wurtzite gallium(III) phosphide in P6₃mc, (101̄0) in-plane biaxial strain of +1.5% by r2SCAN+D3(BJ)-ATM (remark: without LO-TO splitting) => highest optical phonon frequency at Γ 366 cm⁻¹; vs experiment: unstrained GaP (zincblende, F-43m): highest zone-centre phonon = 365 cm⁻¹ (quoted experimental phonon frequency)
Ba₂InGa₃ in Cm by DFT-PBEsol => average volume per atom 26 Å³/atom
HgMg₄Se₄Te in Imm2 by DFT-PBEsol => average volume per atom 28 Å³/atom
CoNi₃Pd₂ in P3m1, constrained to the CoNi₃Cu₂ lattice by DFT-r2SCAN => density of states within about 0.2 eV of the Fermi energy 1.000 states/eV per atom, spin polarization near the Fermi level -67.00 %, largest local magnetic moment (spin contribution) 1.931 μB
Fe₄Al₃ in I4/mmm by DFT-PBEsol => density of states within about 0.2 eV of the Fermi energy 0.681 states/eV per atom, spin polarization near the Fermi level -20.27 %, largest local magnetic moment (spin contribution) 2.108 μB
Ti4Co3Cu in Pmmm, +4.5% shear strain between [100] and [010] by MVS => net magnetization 0.2 μB/atom
Ru2O2IBr3 in P1, on the lattice of Nb2O2IBr3 by DFT-HSE06 => density of states within about 0.2 eV of the Fermi energy 0.357 states/eV per atom
NiPtGe in F-43m, on the lattice of PdPtGe by PBEsol+DMFT => largest local d moment surviving at long times in the paramagnet 0.120 μB, max. d-shell μ_inst 0.998 μB, quasiparticle mass enhancement 1.357
PbSi₃Ge₄ in Pm by DFT-HSE06 => calculated Eg 0.5 eV
Au₄Cu in I4/mmm by DFT-PBEsol => bulk modulus K 174 GPa
Rb2V2Br5Cl in Amm2 by vdW-DF2 (remark: not the ground state) => formation energy per atom -1.6 eV/atom
rock-salt titanium mononitride, (111) in-plane biaxial strain of +1.2% by DFT-HSE06 => calculated Eg 0.0 eV; vs experiment: unstrained TiN (rock-salt (B1), Fm-3m): band gap = 0 eV (a metal, no gap)